{"formula": "GaAlO3", "sg": "#146", "xc": "DFT (PBEsol)", "volume [Å³ per atom]": 10}
{"formula": "Hg4S3Se", "sg": "#156", "xc": "Stillinger-Weber (force field)", "volume [Å³ per atom]": 26}
{"formula": "L12 AgPt3", "sg": "#221", "xc": "PET-OMat-S (machine-learned potential)", "volume [Å³ per atom]": 16, "expt.": "volume = 14.83 Å³/atom (diffraction)"}
{"formula": "Ni2CuSn", "sg": "#216", "case": "at a pressure of 2 GPa", "xc": "DFT (PBE)", "volume [Å³ per atom]": 13, "expt.": "Ni2CuSn (Fm-3m) at ambient pressure: volume = 13.05 Å³/atom (diffraction)"}
{"formula": "monoclinic BaBiO3", "sg": "#12", "case": "(010) in-plane biaxial strain of -1.2%", "xc": "DFT (PBEsol)", "volume [Å³ per atom]": 16, "expt.": "unstrained BaBiO3 (C2/m): volume = 16.51 Å³/atom (diffraction)"}
{"formula": "MnFePtNi", "sg": "#47", "case": "(001) in-plane biaxial strain of -1.6%", "xc": "DFT (PBEsol)", "volume [Å³ per atom]": 12}
{"formula": "Ag", "sg": "Fm-3m", "xc": "WC", "volume [Å³ per atom]": 17, "expt.": "volume = 16.87 Å³/atom (diffraction)"}
{"formula": "HfZrN2", "sg": "#51", "xc": "DFT (PBE)", "volume [Å³ per atom]": 12}
{"formula": "alpha-MoB2", "case": "(0001) in-plane biaxial strain of -3%", "xc": "BLYP", "volume [Å³ per atom]": 9, "expt.": "unstrained MoB2 (P6/mmm): volume = 8.14 Å³/atom (diffraction)"}
{"formula": "Mo3WS5Se3", "sg": "#156", "xc": "PBE+D3(BJ)", "volume [Å³ per atom]": 18}
{"formula": "InGaSb2", "sg": "P3m1", "xc": "DFT (PBE)", "volume [Å³ per atom]": 33}
{"formula": "Hf2Nb3N5", "sg": "#166", "case": "at a pressure of 20 GPa", "xc": "PET-MAD-S 1.6 (machine-learned potential)", "volume [Å³ per atom]": 10}